DFT results

## WTaS2Se2 (P-6m2, No. 187)
DFT-LDA results
E_form: -0.87 eV per atom

## GeNb3C3Sn (P3m1, No. 156)
rev-vdW-DF2 results
remark: doubtful: it includes the strain energy of another functional's geometry
E_form: 0.18 eV per atom

## HgZnSTe (P3m1)
DFT (PBEsol) results
E_form: -0.28 eV per atom

## Hf3SnO8 (P-1, No. 2)
MS2 results
remark: doubtful: it includes the strain energy of another functional's geometry
E_form: -3.23 eV per atom

## ordered Ta1.5Nb1.5Pb (R32, No. 155)
DFT (PBEsol) results
remark: doubtful: it includes the strain energy of another functional's geometry
E_form: 0.20 eV per atom

## NiPt (Pm-3m, No. 221)
AM05 results
E_form: 0.02 eV per atom
measured: NiPt (P4/mmm): formation enthalpy = -19 kJ/mol (298 K, calorimetry)

## Cd2Zn4S3Te3 (Cm, No. 8)
r2SCAN meta-GGA results
E_form: -0.68 eV per atom

## Ta3Ga (Cmmm)
r2SCAN meta-GGA results
E_form: -0.11 eV per atom

## Ba2ScNbO6 (Amm2)
DFT (PBEsol) results
E_form: -3.22 eV per atom

## Sc2GaN3 (P-3m1, No. 164)
DFT (PBE) results
E_form: -1.25 eV per atom

## YLuAl2O6 (P-3m1)
RPBE results
remark: doubtful: it includes the strain energy of another functional's geometry
E_form: -3.09 eV per atom

## Ni3Cu3InBi (Pm)
DFT (PBE) results
remark: doubtful: it includes the strain energy of another functional's geometry
E_form: 0.08 eV per atom

## Ni2InAs (Pmn21)
DFT (PBE) results
remark: doubtful: it includes the strain energy of another functional's geometry
E_form: -0.16 eV per atom

## VNbC2 (P-6m2, No. 187)
DFT-LDA results
remark: doubtful
E_form: -0.13 eV per atom

## Sr2TiPbO6 (Fm-3m, No. 225)
LAK results
E_form: -2.68 eV per atom

## TiPtS4 (P2/m, No. 10)
rev-vdW-DF2 results
E_form: -0.90 eV per atom

## α-bismuth trifluoride
PET-MAD-S 1.6+D3(BJ) (machine-learned potential) results
E_form: -2.46 eV per atom
measured: formation enthalpy = -904 kJ/mol (cubic)

## Dy8CoGa2Al (Cmc21, No. 36)
DFT (PBE) results
E_form: -0.37 eV per atom

## BaSrHf2O6 (Pmm2, No. 25)
DFT (PBE) results
E_form: -3.31 eV per atom

## GaAlAsSb (R3m, No. 160)
optB86b-vdW results
E_form: -0.21 eV per atom

## SrCa2V2O8 (R-3m, No. 166)
PBE+U results
E_form: -3.00 eV per atom

## Sn2CSi5 (Cmm2, No. 35)
rSCAN results
remark: doubtful: it includes the strain energy of another functional's geometry
E_form: 0.36 eV per atom

## Pb2CuCdO4 (P4/mmm, No. 123)
r2SCAN meta-GGA results
E_form: -0.86 eV per atom

## CuMo3 (R-3m, No. 166)
vdW-DF-cx results
remark: doubtful: it includes the strain energy of another functional's geometry
E_form: 0.41 eV per atom